Computed values

SCAN run on TaCrN2 in P3m1, spins ferromagnetic finished: total magnetic moment per atom = 0.36 μB per atom
PBEsol run on C3Si in P-4m2, +2% biaxial strain in the (001) plane, other dimensions held finished: E(ε) − E(0) = 12.36 meV/atom, average in-plane stress (tensile positive) = 12.52 GPa
PET-OMAD-S (machine-learned potential) run on Sc3Y2GaN6 in R3 finished: heat of formation = -1.56 eV per atom
revTPSS run on Ti2SrPbO6 in P4/mmm, tetragonal, 20 GPa finished: atomic volume = 11.2 Å³/atom
PBE run on ScBi2TiO6 in R3, -1.5% biaxial strain in the (0001) plane finished: lattice parameter a = 5.719 angstrom, lattice parameter c = 13.90 angstrom, calculated density = 7.676 g/cm3, ⟨dNN⟩ = 2.073 angstrom, smallest first-neighbour distance of bismuth = 2.327 angstrom, longest Bi bond length in the first coordination shell = 2.604 angstrom
PBEsol+D3(BJ) run on Al2O3 in R3m finished: atomic volume = 9.1 Å³/atom [expt.: Al2O3 (R-3c): volume = 8.47 Å³/atom (300 K, diffraction)]
PBE run on NbTaNa2S6 in R3, rhombohedral finished: theoretical band-gap energy = 0.96 eV
r2SCAN run on Ti4TaC5 in R-3m, rhombohedral, uniaxial [0001] strain of -1.5% finished: mean density of states in a window of roughly ±0.2 eV centred on EF = 0.205 states/eV per atom, E(ε) − E(0) = 3.724 meV/atom, uniaxial stress σ (positive in tension) = -7.315 GPa